DFT results

[r²SCAN] NiMn2O3 [P-3m1]: cell volume per atom = 10.1 A^3/atom
[GGA-PBE] Hf3Zr3SiN7 [I4mm]: cell volume per atom = 11.6 A^3/atom
[TPSS] Sn3Si [P3m1] (remark: doubtful): cell volume per atom = 31.8 A^3/atom
[GFN1-xTB (tight binding)] zinc-blende Si0.5Sn0.5: cell volume per atom = 27.5 A^3/atom
[MACE-MPA-0 (machine-learned potential)] MoFe2Al [I4/mmm] (remark: doubtful): cell volume per atom = 12.6 A^3/atom
[GFN1-xTB (tight binding)] body-centered tetragonal tin [I4/mmm], (110) plane strained biaxially by +2.4% (remark: doubtful: it relaxed to a cell whose proportions differ from the given one's by over 8%): cell volume per atom = 20.3 A^3/atom [measured: unstrained Sn (I4/mmm): volume 29.51 Å³/atom (diffraction)]
[LDA] Pb3GeSn2 [Cm]: cell volume per atom = 33.0 A^3/atom
[r²SCAN] half-Heusler YPdBi [F-43m]: cell volume per atom = 24.9 A^3/atom